Calculated properties

## ordered Hf0.8Ti0.2Zn [P4/mmm]
DFT (r2SCAN) results
ΔE_f: -0.2 eV atom⁻¹

## RbBF4 [Cmcm]
DFT (r2SCAN) results
ΔE_f: -3.2 eV atom⁻¹
experiment: RbBF4 (Pnma): formation enthalpy -1880 kJ/mol (298.15 K, National Bureau of Standards critical evaluation of thermochemical measurements)

## I2 S2 Sr3 [C2/m]
r2SCAN+rVV10 results
ΔE_f: -2.2 eV atom⁻¹

## Br6 Rb3 Ti1 [P2_1/c]
r2SCAN+U+rVV10 results
ΔE_f: -1.8 eV atom⁻¹
experiment: Br6 Rb3 Ti1 (phase not stated): formation enthalpy -455.1 kcal/mol

## Ge2 La6 P1 S3 [C2/m]
r2SCAN+rVV10 results
ΔE_f: -1.9 eV atom⁻¹

## HfMo2Mn9 [Cm]
DFT (r2SCAN) results
ΔE_f: 0.1 eV atom⁻¹

## Ag1 O2 Rb5 S1 [P4/mmm]
r2SCAN+rVV10 results
ΔE_f: -1.1 eV atom⁻¹

## Fe1 Ru1 V6 [Pm-3]
DFT (r2SCAN) results
ΔE_f: -0.2 eV atom⁻¹

## Ba1 Cu1 Pd1 Si1 [R3m]
DFT (r2SCAN) results
ΔE_f: -0.5 eV atom⁻¹

## H6 Na1 Sr1 Y1 [P3]
DFT (r2SCAN) results
ΔE_f: -0.6 eV atom⁻¹

## Cl6 Hg1 W1 [C2/m]
r2SCAN+U+rVV10 results
ΔE_f: -0.8 eV atom⁻¹

## C28H20Fe2N4O20Sr [P-1]
r2SCAN+rVV10 results
ΔE_f: -0.7 eV atom⁻¹